First-principles data

Au2TaScCa in I-4m2, tetragonal
functional: DFT-PBEsol
remark: without LO-TO splitting
highest phonon wavenumber at q = 0 (without LO–TO splitting): 234 cm⁻¹

Mg2HgN2 in C2/m
functional: DFT-HSE06
remark: without LO-TO splitting
highest phonon wavenumber at q = 0 (without LO–TO splitting): 696 cm⁻¹

NiAs-type SnPt, under biaxial strain of +1.5% in the (0001) plane
functional: HISS
remark: without LO-TO splitting
highest phonon wavenumber at q = 0 (without LO–TO splitting): 202 cm⁻¹

RbLiSeO4 in F-43m
functional: DFT-PBEsol
remark: without LO-TO splitting
highest phonon wavenumber at q = 0 (without LO–TO splitting): 897 cm⁻¹

Al3Pt5 in Cmmm, orthorhombic
functional: DFT-PBEsol
remark: without LO-TO splitting
highest phonon wavenumber at q = 0 (without LO–TO splitting): 372 cm⁻¹

WNiO4 in P2/c, monoclinic, under biaxial strain of -2% in the (001) plane
functional: DFT-PBEsol
remark: not the ground state; without LO-TO splitting
highest phonon wavenumber at q = 0 (without LO–TO splitting): 843 cm⁻¹
measured: unstrained WNiO4 (P2/c): highest zone-centre phonon 887 cm⁻¹ (powder, Raman scattering)

MgGeP2O8 in C2/m
functional: r²SCAN+D3(BJ)
remark: without LO-TO splitting
highest phonon wavenumber at q = 0 (without LO–TO splitting): 1256 cm⁻¹

Co2SrP2 in P3221, trigonal, with the lattice vectors of SrIr2P2
functional: DFT-PBEsol
remark: without LO-TO splitting
highest phonon wavenumber at q = 0 (without LO–TO splitting): 343 cm⁻¹

A15 IrNb3, under biaxial strain of +0.5% in the (001) plane
functional: DFT-PBEsol
remark: without LO-TO splitting
highest phonon wavenumber at q = 0 (without LO–TO splitting): 293 cm⁻¹

InZr3B4 in Pmmm, orthorhombic
functional: DFT-PBEsol
remark: without LO-TO splitting
highest phonon wavenumber at q = 0 (without LO–TO splitting): 784 cm⁻¹

Hf2VIrO8 in Cmm2
functional: PET-MAD-S 1.6 (machine-learned potential)
remark: without LO-TO splitting
highest phonon wavenumber at q = 0 (without LO–TO splitting): 776 cm⁻¹

NbTaLa2Se8 in C2, monoclinic, with the lattice vectors of Lu2TaNbSe8
functional: DFT-r2SCAN
remark: without LO-TO splitting
highest phonon wavenumber at q = 0 (without LO–TO splitting): 295 cm⁻¹